ordered Mg0.75Cd0.25O (P-6m2, #187) / DFT-HSE06 / computed electronic band gap: 3.15 eV
ordered ZnS0.25Se0.25Te0.5 (P3m1, #156) / PET-MAD-S 1.6 (machine-learned potential) / VRH shear modulus G: 27.64 GPa / polycrystalline Young's modulus (Hill): 71.10 GPa / elastic stiffness coefficient c11: 92.63 GPa / elastic stiffness coefficient c12: 39.38 GPa / elastic stiffness coefficient c13: 31.37 GPa / elastic stiffness coefficient c33: 109.4 GPa
CoRuY2Zn (Imm2, #44) / DFT-r2SCAN / DOS near EF (about ±0.2 eV): 0.703 states/eV per atom
Br6MgNa2Sn (R3, #146) / DFT-PBEsol / computed electronic band gap: 2.95 eV
magnesium dioxide (MgO2) (Pa-3, #205), (001) plane strained biaxially by -1.5%, remaining dimensions unchanged / DFT-r2SCAN / average nearest-neighbor distance: 1.671 Å / shortest Mg nearest-neighbour distance: 2.049 Å / longest Mg bond length in the first coordination shell: 2.070 Å
Ba2Cu3O6Sr (C2/m, #12) / DFT-r2SCAN / DOS near EF (about ±0.4 eV): 0.197 states/eV per atom / frequency of the highest optical mode at Γ in the computed cell: 460.6 cm⁻¹ / mixing enthalpy with respect to P4/mmm SrCuO2 and P4/mmm BaCuO2: 12.03 meV/atom
AsInSr (P3m1, #156) / DFT-PBEsol (remark: doubtful) / direction-averaged optical dielectric constant: 14.97 / Tr(κL)/3 at 300 K: 3.543 W/m·K / lattice thermal conductivity perpendicular to the c axis at 300 K: 3.721 W/m·K / lattice thermal conductivity in the c direction at 300 K: 3.188 W/m·K / orientation-averaged phonon thermal conductivity at 300 K for isotopically pure material: 3.547 W/m·K / mean long-wavelength refractive index: 3.869
CsLiS (P63/mmc) / DFT-r2SCAN / formation energy from the elements: -1.33 eV/atom
NbPdPt (I4mm, #107) / WC (remark: doubtful: differences from other cells or methods may come from unequal k-meshes, smearings or other settings) / lowest optical-branch frequency at the BZ center (negative for an imaginary mode): 130.5 cm⁻¹
Se4Sn2Te2V (C2/m, #12) / rVV10 (remark: not the ground state) / total magnetic moment per atom: 0.14 μB per atom
Ag2MgS4Sb (I-42m, #121) / DFT-PBEsol / DOS near EF (about ±0.2 eV): 0.375 states/eV per atom / VRH shear modulus G: 8.65 GPa / polycrystalline Young's modulus (Hill): 24.71 GPa / elastic stiffness coefficient c11: 68.06 GPa / elastic stiffness coefficient c12: 54.95 GPa / elastic stiffness coefficient c13: 53.22 GPa
F3Li2Rb (I4/mmm, #139) / DFT-PBEsol / mass per unit volume: 3.568 g cm⁻³ / average nearest-neighbor distance: 2.067 Å / lattice parameter a: 3.849 Å / lattice constant c: 9.821 Å / mean bond length between the Rb site and its 8 nearest neighbours: 2.896 Å
AlCaGa3O7 (P1, #1), -1% [010] uniaxial strain / rev-vdW-DF2 / computed electronic band gap: 2.92 eV
calcium selenogallate (CaGa2Se4) (P-42m, #111) / DFT-PBEsol / volume: 28.3 Å^3/atom [lab value: CaGa2Se4 (Fddd): volume = 25.00 Å³/atom (diffraction)]
AlCHf2 MAX phase / DFT-HSE06 (remark: without LO-TO splitting) / highest optical phonon frequency at Γ: 616 cm⁻¹
NbMoNi4Si6 (Pm) / DFT-HSE06 (remark: doubtful: the cell and its end members may not have kept one structure) / mixing enthalpy with respect to R3m MoNi2Si3 and R3m NbNi2Si3: -5.748 meV/atom
FeSi2 (Fm-3m), +1% biaxial strain in the (111) plane, other dimensions held / DFT (LDA) (remark: without LO-TO splitting) / highest optical phonon frequency at Γ: 317 cm⁻¹
Br6Cs2Th (P-3m1, #164) / DFT-r2SCAN / formation energy from the elements: -2.23 eV/atom
nickel monosilicide (NiSi) (P63/mmc, #194) / DFT (LDA) (remark: doubtful: it includes the strain energy of another functional's geometry) / formation energy from the elements: -0.04 eV/atom [lab value: NiSi (Pnma): formation enthalpy = -89.6 kJ/mol (298 K)]
BaAuZn2Ga (Imm2) / MACE-MPA-0 (machine-learned potential) / bulk elastic modulus: 41 GPa
F3FrK2 (P-3m1, #164) / DFT-r2SCAN / formation energy from the elements: -2.84 eV/atom
ordered Ag3AuTe0.5Se1.5 (R3, #146) / DFT-r2SCAN / formation energy from the elements: -0.10 eV/atom
AlPdGa (P-6m2) / PBEsol+DMFT / long-time d-shell moment in the paramagnet (maximum over sites): 0.019 Bohr magnetons / maximum equal-time d-shell moment: 0.712 Bohr magnetons / quasi-particle mass in units of the bare band mass: 1.007
LaPRh (I41md, #109), -2.4% [110] uniaxial strain / DFT-PBEsol / volume: 19.7 Å^3/atom
AlV (Cm, #8) / MACE-MPA-0 (machine-learned potential) / formation energy from the elements: -0.19 eV/atom
C6N6O3 (P63/m, #176), pressure: 1 GPa / HSE06+D3(BJ) (remark: without LO-TO splitting) / highest optical phonon frequency at Γ: 2338 cm⁻¹
Al5AsSb4 (R3m), -2.4% biaxial strain in the (0001) plane, other dimensions held / DFT-r2SCAN / average nearest-neighbor distance: 2.568 Å / shortest Al nearest-neighbour distance: 2.448 Å / longest Al bond length in the first coordination shell: 2.648 Å
Al2Co2Ti (I4/mmm, #139) / SCAN+rVV10 (remark: doubtful: it relaxed to a cell whose proportions differ from the given one's by over 8%) / computed electronic band gap: 0.00 eV
Ta6NiPt3 (Amm2), -1.5% biaxial strain in the (100) plane / DFT-HSE06 / volume: 16.2 Å^3/atom
ordered Sn0.25Si0.25Ge0.5 (Pmc21, #26) / DFT-r2SCAN / formation energy from the elements: 0.07 eV/atom
As3LiTi2 (P-4m2, #115) / OFR2 / volume: 16.1 Å^3/atom
AgNCO (P21/m), +1% biaxial strain in the (001) plane / HSE06+D3 / volume: 16.1 Å^3/atom [lab value: unstrained AgNCO (P21/m): volume = 14.89 Å³/atom (diffraction)]